Computed values

MACE-MPA-0 (machine-learned potential) run on TiTaSi4 in C2/m, +1% biaxial strain in the (001) plane, other dimensions held finished: strain energy per atom = 3.097 meV atom⁻¹, average in-plane stress (σ_xx + σ_yy)/2 (tensile > 0) = 3.360 GPa
r²SCAN+D3(BJ) run on hexagonal AuSmSn in #186 finished: net magnetization = 1.8 μ_B/atom
LDA (VWN) run on orthorhombic FeIn2 in #69, fixed FeSn2 cell finished: net magnetization = 0.0 μ_B/atom
PET-OMat-S (machine-learned potential) run on orthorhombic Al2Co4NbTi in #25 finished: volume per atom = 13 Å3/atom
rSCAN run on MgZnO2 in P3m1 finished: computed direct gap E_g,dir = 2.038 eV [observed: MgZnO2 (alloy, P63mc): band gap 4.5 eV (film)]
AM05 run on hexagonal Cs2N2TeZn3 in #191 (remark: without LO-TO splitting) finished: maximum zone-center phonon frequency (no LO-TO splitting) = 797 cm-1
PBEsol run on hexagonal ordered Ba0.5Sr0.5SnS3 in #187 (remark: doubtful: the gap is so narrow that the bands may be crossed or inverted) finished: computed direct gap E_g,dir = 0.177 eV
PET-OMAD-S+D3(BJ) (machine-learned potential) run on rhombohedral ordered In0.5Ga0.5Se0.5Te0.5 in #160, biaxially strained by +0.5% in the (0001) plane (remark: without LO-TO splitting) finished: maximum zone-center phonon frequency (no LO-TO splitting) = 249 cm-1
HSE06@PBE run on monoclinic AgAsHgS3 in #9, biaxially strained by -0.8% in the (010) plane finished: computed direct gap E_g,dir = 2.196 eV [observed: unstrained AgAsHgS3 (Cc): optical gap 1.9 eV (at an unstated temperature)]
PBE run on monoclinic ordered Sn0.5GeSi1.5N4 in #6 finished: volume per atom = 12 Å3/atom
r2SCAN run on Al5P4As in I-4 finished: bulk modulus B = 88 GPa
LDA run on tetragonal ordered Cd0.5Hg0.5Te in #123, uniaxially strained by -0.75% along [001] finished: length of lattice vector a = 4.217 Å, unit cell dimension c = 5.906 Å, mass density = 8.983 g/cc, average nearest-neighbor distance ⟨d_NN⟩ = 2.953 Å, shortest bond length from Cd to its first coordination sphere = 2.953 Å, maximum first-shell Cd–neighbour separation r_max = 2.982 Å
mBJ run on triclinic ordered InAl0.5Ga0.5Se3 in #1 (remark: doubtful) finished: direction-averaged hole mass m_h (harmonic mean) = 0.745 m_e
PBE run on 2H-CuInO2, (11-20) plane strained biaxially by +1.6%, remaining dimensions unchanged finished: average nearest-neighbor distance ⟨d_NN⟩ = 1.966 Å, shortest bond length from O to its first coordination sphere = 1.877 Å, maximum first-shell O–neighbour separation r_max = 1.877 Å
PBEsol run on rhombohedral ordered CdGe0.5Si0.5O3 in #146, uniaxial [0001] strain of +2.4%, laterally clamped finished: computed direct gap E_g,dir = 1.954 eV
BLYP run on orthorhombic O5Ta2 in #59 finished: volume per atom = 14 Å3/atom [observed: O5Ta2 (Pmmm): volume 12.73 Å³/atom (diffraction)]